Calculated properties

r²SCAN gives Cu5NiSn3Sb3 in R3 a volume of 18.6 A^3/atom. PET-MAD-S 1.6 (machine-learned potential) predicts that Mo₂W₃Ta in Cmm2, No. 35 has a volume of 16.2 A^3/atom. MACE-MPA-0 (machine-learned potential) gives Li2MgCdAs2 in P-4m2 a volume of 20.6 A^3/atom. HSE predicts that dicobalt boride in I4/mcm, No. 140 ((001) in-plane biaxial strain of +0.8%) has a volume of 8.7 A^3/atom. Measurements on unstrained Co2B (I4/mcm) find a volume of 8.85 Å³/atom (diffraction). rev-vdW-DF2 gives Y₃AsS₂ in P-3m1, No. 164 a volume of 22.0 A^3/atom. PET-OMAD-S (machine-learned potential) gives BaSnS2 in P21/m a volume of 28.4 A^3/atom. In the lab, BaSnS2 (P21/c) shows a volume of 28.57 Å³/atom (diffraction). LDA gives AlTi₄C₂S in P-6m2, No. 187 a volume of 12.6 A^3/atom. PET-OMat-S (machine-learned potential) gives Sr2FeNbO6 in Fm-3m (remark: not the ground state) a volume of 12.6 A^3/atom. r2SCAN+D3(BJ)-ATM+SOC predicts that InAl₂GaAsBi₃ in Pm, No. 6 has a volume of 30.8 A^3/atom. LDA predicts that orthorhombic perovskite lanthanum scandium oxide has a volume of 12.8 A^3/atom. Measurements on it find a volume of 13.31 Å³/atom (diffraction). r2SCAN+D3(BJ) predicts that zinc metatitanate in P-1, No. 2 has a volume of 13.8 A^3/atom. r2SCAN+rVV10 gives ZnPbSe₂ in R3m, No. 160 a volume of 26.8 A^3/atom. HISS predicts that Hg2MgSSe2 in P3m1 has a volume of 26.7 A^3/atom. MACE-MPA-0 (machine-learned potential) gives GaFe₂Ti₃ in P4/mmm, No. 123 a volume of 13.8 A^3/atom. HSE predicts that Li₂GeSe₃ in Imm2, No. 44 has a volume of 23.6 A^3/atom. r2SCAN+D3(BJ) gives SiSSe in Ima2, No. 46 (6 GPa) a volume of 21.1 A^3/atom. GGA-PBEsol predicts that Li2H4O2BrI in Pmm2 (+1% uniaxial strain along [001]) has a volume of 13.7 A^3/atom. PET-OMAD-S (machine-learned potential) predicts that InAu₄Ag₂ in Cm, No. 8 has a volume of 17.4 A^3/atom. r²SCAN gives In₂CuAgNi₂ in P3m1, No. 156 a volume of 15.1 A^3/atom. GGA-PBEsol gives Al₂PtRu₃Ti₂ in P4/mmm, No. 123 a volume of 13.9 A^3/atom. MACE-MPA-0 (machine-learned potential) predicts that YC2 in Fmmm has a volume of 14.0 A^3/atom. When YC2 (I4/mmm) is measured, the volume is 13.95 Å³/atom (diffraction). rVV10 gives ZrSe₅ in Cmcm, No. 63 (-2.4% axial strain in the [001] direction) a volume of 26.7 A^3/atom. r²SCAN gives Zn₂MgBeTe₄ in P-42m, No. 111 a volume of 28.3 A^3/atom. r²SCAN predicts that InGaN2 in I-42d (+1% biaxial strain in the (001) plane) has a volume of 13.5 A^3/atom.